Computed values

In the lab, unstrained Ru (P63/mmc) shows a volume of 13.55 Å³/atom (diffraction). hcp Ru in P63/mmc (-1% uniaxial strain along [1-100]) was studied in AM05, where its mean atomic volume equals 13.1 Å³/atom.
Within MS-PBEl, LiAgO2 in C2/m is found to have an E<sub>f</sub> of -0.76 eV per atom.
Within HSE06, tetragonal CaPdGa<sub>6</sub> in P4/mmm, no. 123 is found to have an elastic stiffness constant C<sub>33</sub> of 127.8 GPa, an elastic stiffness constant C<sub>44</sub> of 31.39 GPa, a VRH Poisson's ratio of 0.309, a polycrystalline longitudinal sound velocity of 4.279 km/s, a v<sub>t</sub> (polycrystal) of 2.251 km/s and an elastic-constant Debye temperature T<sub>D</sub> of 280.2 K.
trigonal NbMoN in P31m, no. 157 was studied in PBEsol, where its elastic stiffness constant C<sub>33</sub> equals 409.3 GPa, its elastic stiffness constant C<sub>44</sub> equals 158.6 GPa, its VRH Poisson's ratio equals 0.306, its polycrystalline longitudinal sound velocity equals 7.250 km/s, its v<sub>t</sub> (polycrystal) equals 3.833 km/s and its elastic-constant Debye temperature T<sub>D</sub> equals 548.4 K.
Experimentally, LiMgBN2 (tetragonal) has a density of 1.81 g/cm³ (X-ray density). LiMgBN2 in I-4m2 was studied in PBEsol, where its unit cell dimension a equals 3.776 angstrom, its lattice constant c equals 8.853 angstrom, its theoretical density equals 1.844 g cm⁻³ and its mean nearest-neighbour distance equals 1.637 angstrom.
Within rVV10, rhombohedral WSTe in R3m, no. 160 ((0001)-plane biaxial strain: +2%, cell clamped out of plane) (remark: without LO-TO splitting) is found to have a top zone-centre optical mode of 367 cm^-1.
monoclinic W<sub>4</sub>Mo in C2/m, no. 12 was studied in EAM (force field), where its mean atomic volume equals 15.9 Å³/atom.
Measurements on WCl6 (R-3) at ambient pressure find a highest zone-centre phonon of 409 cm⁻¹ (powder, 295 K, FT-Raman). α-tungsten hexachloride (at 8 gigapascals) was studied in r2SCAN+D3(BJ) (remark: without LO-TO splitting), where its top zone-centre optical mode equals 446 cm^-1.